| formula | space group | case | measured | theory | result |
|---|---|---|---|---|---|
| FePtPd2Ni4 | Pmm2 | - | - | PET-OMat-S (machine-learned potential) | frequency of the lowest Γ-point optical mode (negative values denote imaginary frequencies) 102.8 1/cm |
| CaS | P63/mmc | - | - | PBE | frequency of the lowest Γ-point optical mode (negative values denote imaginary frequencies) 119.9 1/cm; relative permittivity εr (electronic contribution, averaged over directions) 3.999; isotropically averaged refractive index n(λ → ∞) 2.000; Δn (ne − no) 0.156 |
| Bi2FeAlO6 | C2/m | - | - | MACE-MPA-0 (machine-learned potential) | frequency of the lowest Γ-point optical mode (negative values denote imaginary frequencies) -182.6 1/cm |
| fluorite-type nickel disilicide | - | +1.5% biaxial (001) strain at constant perpendicular cell length | - | LDA | frequency of the lowest Γ-point optical mode (negative values denote imaginary frequencies) 293.4 1/cm |
| MgInAlO4 | R3m | ε_[1-100] = +2%, uniaxial | - | SevenNet-0 (machine-learned potential) | frequency of the lowest Γ-point optical mode (negative values denote imaginary frequencies) 111.4 1/cm |
| Cu2GaN2I | I-4m2 | - | - | BLYP | frequency of the lowest Γ-point optical mode (negative values denote imaginary frequencies) 85.47 1/cm |
| 4H-zinc(II) sulfide | - | -2.25% biaxial (0001) strain at constant perpendicular cell length | - | PBEsol | frequency of the lowest Γ-point optical mode (negative values denote imaginary frequencies) 49.30 1/cm |
| elpasolite (dipotassium sodium aluminum hexafluoride) | - | -2.25% biaxial (111) strain at constant perpendicular cell length | unstrained K2NaAlF6 (Fm-3m): refractive index 1.376 (at 589 nm) | PBEsol | frequency of the lowest Γ-point optical mode (negative values denote imaginary frequencies) 38.12 1/cm; relative permittivity εr (electronic contribution, averaged over directions) 2.053; isotropically averaged refractive index n(λ → ∞) 1.433; Δn (ne − no) 0.000 |
| alpha-beryllium monoxide | - | ε_[11-20] = +1%, uniaxial | unstrained BeO (wurtzite, P63mc): electronic permittivity 2.95 | PBEsol | frequency of the lowest Γ-point optical mode (negative values denote imaginary frequencies) 322.8 1/cm; relative permittivity εr (electronic contribution, averaged over directions) 3.125 |
| RbKCa2F6 | Fm-3m | - | - | vdW-DF2 | frequency of the lowest Γ-point optical mode (negative values denote imaginary frequencies) -84.04 1/cm |
| ordered Zr0.125Ti0.875Si | Pmmm | - | - | PET-OMAD-S (machine-learned potential) | frequency of the lowest Γ-point optical mode (negative values denote imaginary frequencies) 46.24 1/cm |
| SrIn2As2 | P63/mmc | - | - | MACE-MPA-0 (machine-learned potential) | frequency of the lowest Γ-point optical mode (negative values denote imaginary frequencies) 30.64 1/cm |